## BaP2Si2 (P42mc, #105)
r2SCAN meta-GGA results
remark: without LO-TO splitting
highest-frequency Γ mode without LO–TO splitting: 479 1/cm

## BCaO4Sc (Pnma, #62)
r2SCAN meta-GGA results
remark: without LO-TO splitting
highest-frequency Γ mode without LO–TO splitting: 1363 1/cm

## BaRh2B2 (I4/mmm)
r2SCAN meta-GGA results
remark: without LO-TO splitting
highest-frequency Γ mode without LO–TO splitting: 534 1/cm

## Au2BaS3SeSi (P1, #1)
r2SCAN+rVV10 results
remark: without LO-TO splitting
highest-frequency Γ mode without LO–TO splitting: 504 1/cm

## NiO6V2 (P-1, #2)
PBEsol+U results
remark: without LO-TO splitting
highest-frequency Γ mode without LO–TO splitting: 995 1/cm

## ordered Sr1.5Ca0.5CuO3 (Cm, #8)
r2SCAN meta-GGA results
remark: without LO-TO splitting
highest-frequency Γ mode without LO–TO splitting: 561 1/cm

## B3Cd4GdO10 (Cm, #8)
r2SCAN meta-GGA results
remark: has imaginary modes; without LO-TO splitting
highest-frequency Γ mode without LO–TO splitting: 1335 1/cm

## CuLu2O14S2Te2 (P-1, #2)
r2SCAN meta-GGA results
remark: without LO-TO splitting
highest-frequency Γ mode without LO–TO splitting: 1178 1/cm

## CaN4Sc2Si (Cmcm, #63)
r2SCAN meta-GGA results
remark: has imaginary modes; without LO-TO splitting
highest-frequency Γ mode without LO–TO splitting: 995 1/cm

## CaF8HfLi2 (I-4, #82)
r2SCAN meta-GGA results
remark: without LO-TO splitting
highest-frequency Γ mode without LO–TO splitting: 532 1/cm

## G-phase Co16Sc6Si7
r2SCAN meta-GGA results
remark: without LO-TO splitting
highest-frequency Γ mode without LO–TO splitting: 442 1/cm

## Cr2O8RbSc (C2/m, #12)
r2SCAN meta-GGA results
remark: without LO-TO splitting
highest-frequency Γ mode without LO–TO splitting: 1036 1/cm

## Fe2O4Si (Pnma, #62)
r2SCAN+U results
remark: without LO-TO splitting
highest-frequency Γ mode without LO–TO splitting: 947 1/cm
experiment: highest zone-centre phonon = 947 cm⁻¹ (293 K, polarized Raman spectroscopy)

## wurtz-stannite AgCd2GaSe4 (Pmn21, #31)
r2SCAN+rVV10 results
remark: without LO-TO splitting
highest-frequency Γ mode without LO–TO splitting: 249 1/cm

## IrO6SnSr (P-31c, #163)
r2SCAN meta-GGA results
remark: without LO-TO splitting
highest-frequency Γ mode without LO–TO splitting: 704 1/cm

## Cd2CuGaSe4 (I-42m, #121)
r2SCAN+rVV10 results
remark: without LO-TO splitting
highest-frequency Γ mode without LO–TO splitting: 234 1/cm

## double perovskite Ba2InNbO6
r2SCAN meta-GGA results
remark: without LO-TO splitting
highest-frequency Γ mode without LO–TO splitting: 797 1/cm

## As2Ba2Ge (P21/c, #14)
r2SCAN+rVV10 results
remark: without LO-TO splitting
highest-frequency Γ mode without LO–TO splitting: 273 1/cm

## Na2O12P4Sr (P4/nbm, #125)
r2SCAN meta-GGA results
remark: without LO-TO splitting
highest-frequency Γ mode without LO–TO splitting: 1274 1/cm

## ordered Rb1.5K0.5TlCl3 (C2/m, #12)
r2SCAN+rVV10 results
remark: without LO-TO splitting
highest-frequency Γ mode without LO–TO splitting: 153 1/cm

## F6NaRb2Ti (Immm, #71)
r2SCAN+U results
remark: without LO-TO splitting
highest-frequency Γ mode without LO–TO splitting: 526 1/cm

## Ba2Cu2F12Ga (P-1, #2)
r2SCAN meta-GGA results
remark: without LO-TO splitting
highest-frequency Γ mode without LO–TO splitting: 569 1/cm

## B3CsO5 (P212121, #19)
r2SCAN meta-GGA results
remark: without LO-TO splitting
highest-frequency Γ mode without LO–TO splitting: 1521 1/cm

## CeCsCuS3 (Cmcm, #63)
r2SCAN+rVV10 results
remark: without LO-TO splitting
highest-frequency Γ mode without LO–TO splitting: 328 1/cm

## ζ-V2O5 (C2/m)
r2SCAN meta-GGA results
remark: without LO-TO splitting
highest-frequency Γ mode without LO–TO splitting: 1129 1/cm
experiment: V2O5 (Pmmn): highest zone-centre phonon = 992 cm⁻¹ (Raman spectroscopy)

## ordered In0.25Al0.75Sb (P-43m, #215)
r2SCAN+rVV10 results
remark: without LO-TO splitting
highest-frequency Γ mode without LO–TO splitting: 328 1/cm

## ordered Hg0.5Zn0.5S (Cm, #8)
r2SCAN meta-GGA results
remark: without LO-TO splitting
highest-frequency Γ mode without LO–TO splitting: 322 1/cm

## NbGe (P213)
r2SCAN meta-GGA results
remark: without LO-TO splitting
highest-frequency Γ mode without LO–TO splitting: 289 1/cm

## CuNSZr (R-3m, #166)
r2SCAN meta-GGA results
remark: without LO-TO splitting
highest-frequency Γ mode without LO–TO splitting: 578 1/cm

## O4Sn2Ti (P42/mbc, #135)
r2SCAN meta-GGA results
remark: without LO-TO splitting
highest-frequency Γ mode without LO–TO splitting: 653 1/cm

## Au(AsF6)F (Imma)
r2SCAN meta-GGA results
remark: has imaginary modes; without LO-TO splitting
highest-frequency Γ mode without LO–TO splitting: 736 1/cm

## BMg (R-3m, #166)
r2SCAN+rVV10 results
remark: without LO-TO splitting
highest-frequency Γ mode without LO–TO splitting: 636 1/cm